First-principles data

- hexagonal ScV2N2Cl (space group P-6m2): PET-MAD-S 1.6 (machine-learned potential) bulk modulus 152 GPa
- rhombohedral Fe2Co2Pt (space group R3m): MACE-MPA-0 (machine-learned potential) bulk modulus 184 GPa
- tetragonal GeS2 (space group I-42d): PBE+D3(BJ) bulk modulus 25 GPa [observed: GeS2 (amorphous): bulk modulus = 13.5 GPa]
- β-LiAl (space group Fd-3m): PET-MAD-S 1.6 (machine-learned potential) bulk modulus 46 GPa
- cubic TaNb3C4 (space group Pm-3m): DFT-r2SCAN bulk modulus 319 GPa
- PdNiSi2 (space group Pmn21): MACE-MPA-0 (machine-learned potential) bulk modulus 159 GPa
- monoclinic zirconium orthogermanate (ZrGeO4) (space group P2_1): DFT-PBE bulk modulus 177 GPa [observed: ZrGeO4 (I41/a): bulk modulus = 238 GPa (high-pressure angle-dispersive powder X-ray diffraction)]
- SnSiO4 (space group P2): SevenNet-l3i5 (machine-learned potential) bulk modulus 23 GPa
- tetragonal Cu2ZnTiS4 (space group I-42m): PET-MAD-S 1.6 (machine-learned potential) bulk modulus 82 GPa
- B1 columbium carbide: r²SCAN+SOC bulk modulus 313 GPa [observed: bulk modulus = 296 GPa]
- tetragonal MgHf11Si8 (space group P4/m): PET-OMat-S (machine-learned potential) bulk modulus 136 GPa
- cubic Lu4Bi3P (space group Pm-3m): DFT-PBEsol bulk modulus 68 GPa
- orthorhombic Ge7C3 (space group Imm2): SevenNet-l3i5 (machine-learned potential) (remark: doubtful: it relaxed to a cell whose proportions differ from the given one's by over 8%) bulk modulus 85 GPa
- In4PNSb2 (space group Pmm2): PET-OMat-S (machine-learned potential) bulk modulus 52 GPa
- monoclinic MgCdZn2Se4 (space group Cm): MACE-MPA-0 (machine-learned potential) bulk modulus 48 GPa
- cubic elemental iron (Fe) (space group Fm-3m): PET-OMat-S (machine-learned potential) bulk modulus 108 GPa [observed: Fe (bcc, Im-3m): bulk modulus = 168.3 GPa]
- Zn3SeTe2 (space group I-4m2): Stillinger-Weber (force field) bulk modulus 67 GPa
- tetragonal Fe5Co4Pt (space group P4/mmm): EAM (force field) (remark: doubtful: it relaxed to a cell whose proportions differ from the given one's by over 8%) bulk modulus 204 GPa
- cubic SiSb2 (space group Pa-3): PET-OMAD-S (machine-learned potential) bulk modulus 61 GPa
- trigonal In3GaTe2Se2 (space group P3m1): PET-OMAD-S+D3(BJ) (machine-learned potential) bulk modulus 34 GPa
- diamond cubic Si (space group Fd-3m): MACE-MPA-0 (machine-learned potential) bulk modulus 86 GPa [observed: bulk modulus = 97.7 GPa]
- bcc elemental tantalum: rSCAN bulk modulus 203 GPa [observed: bulk modulus = 190 GPa (adiabatic)]
- orthorhombic CaCeZr2O7 (space group Imma): MACE-MPA-0 (machine-learned potential) bulk modulus 142 GPa
- monoclinic NbMo3S7Se (space group Pm): GFN1-xTB (tight binding) (remark: doubtful: it relaxed to a cell whose proportions differ from the given one's by over 8%) bulk modulus 51 GPa